Calculated properties

[r2SCAN meta-GGA] PdTa [R-3m, No. 166]: formation energy per atom = -0.11 eV atom⁻¹
[r2SCAN meta-GGA] PtNi [R-3m], spins ferromagnetic: DOS within ~0.4 eV of EF = 0.737 states/eV per atom, spin polarization ratio near the Fermi energy = -51.96 %, maximum spin magnetic moment on a single atom = 0.934 μ_B [experimental value: Ni0.5Pt0.5 (alloy, Fm-3m): ordered moment 0.28 μB (for Ni, magnetic diffuse neutron scattering)]
[OFR2] Fe2TiScC [P4/mmm, No. 123]: formation energy per atom = -0.10 eV atom⁻¹
[PET-OMat-S (machine-learned potential)] NiPSiO [Pmc2_1, No. 26] (remark: doubtful: it relaxed to a cell whose proportions differ from the given one's by over 8%): min. optical phonon freq. at Γ (imag. as negative) = -83.09 cm^-1